Simulation summary

According to r2SCAN, a Sb atom occupying a Pt lattice site in FeSi-type AlPt (substituted fraction x = 1/16) has a lattice constant a of 4.927 Å, a mean distance from the doped site to its 7 nearest neighbours of 2.828 Å and a change in volume per atom of 3.024 %.
According to PBEsol, GaMg2(10-10) in R32 (film thickness 4.6 Å) has a surface energy of 0.80 J/m².
At the r2SCAN level, GaBa(11-20) in P6_3/mmc (film thickness 11.2 Å) shows a density of states within about 0.2 eV of the Fermi level of 0.955 states/eV per atom.
According to MACE-MPA-0 (machine-learned potential), ZrSc2YSb2 in I4mm has a volume of 24.2 Å³ per atom.
According to HSE06, PdCo2(10-10) in P-62m (film thickness 11.7 Å) (remark: doubtful: the cells may be in different spin or electronic states, so their differences needn't come from the stated change) has a density of states within about 0.2 eV of the Fermi level of 0.231 states/eV per atom, a spin polarisation near the Fermi level of -8.93 % and a largest spin moment on one atom of 2.276 μB.
According to HSE06, NiFe4Mn(010) in Amm2 (film thickness 8.5 Å) (remark: doubtful) has a work function of 3.44 eV.
At the PBEsol level, Sn2PbTeSe2 in I4/mmm shows a density of 6.979 g/cm³, a mean distance to the nearest neighbour of 2.974 Å and a mean distance from Te to its 6 nearest neighbours of 3.104 Å.
According to HSE06, PbFrCO3F(11-20) in P-6m2 (film thickness 5.4 Å) has an ionization energy of 6.05 eV.
According to PBEsol+D3(BJ), a neutral S monovacancy (site 2 of 6) in Zn5CdS6 in Cm (24-atom simulation cell, with respect to the elemental phases) (remark: doubtful: it includes the strain energy of another functional's geometry) has a formation energy of 3.81 eV.
According to r2SCAN+D4, a neutral N monovacancy (site 1 of 4) in AlGa2N2As in Pm (24-atom host supercell) has a density of states within about 0.4 eV of the Fermi level of 0.159 states/eV per atom.
According to rev-vdW-DF2, ZrW2O8 (zirconium tungstate) in C2/m has a volume of 16.3 Å³ per atom. When ZrW2O8 (P213) is measured, the volume is 17.44 Å³/atom (diffraction).
According to HSE06, AuMgSb in F-43m has a density of states within about 0.2 eV of the Fermi level of 0.110 states/eV per atom.